Simulation summary

compound & symmetry & case & method & largest spin moment on one atom [μB] & experiment \\
\hline
β-manganese dioxide & - & - & r2SCAN meta-GGA & 2.680 & ordered moment 2.34 μB (for Mn) \\
orthorhombic scandium nickel oxide Sc$_{3}$NiO$_{6}$ & Cmc2$_{1}$, #36 & - & PBE+U & 2.030 & - \\
VWS3Se & P3m1, #156 & at the lattice parameters of WMoS3Se & HSE06 hybrid DFT & 1.103 & - \\
tetragonal barium chromium oxide BaCrO$_{2}$ & P4/mmm, #123 & -1% biaxial strain in the (001) plane & GGA-PBEsol & 2.944 & - \\